{"compound": "Ge5SiN8", "space_group": "I-4", "system": "-3% biaxial strain in the (001) plane", "method": "DFT (PBE)", "theoretical bandgap energy [eV]": 2.28}
{"compound": "MgGeN₂", "space_group": "#14", "lab value": "MgGeN2 (Pna21): band gap 4.28 eV (film, optical transmittance)", "method": "hybrid DFT (HSE06)", "theoretical bandgap energy [eV]": 3.73}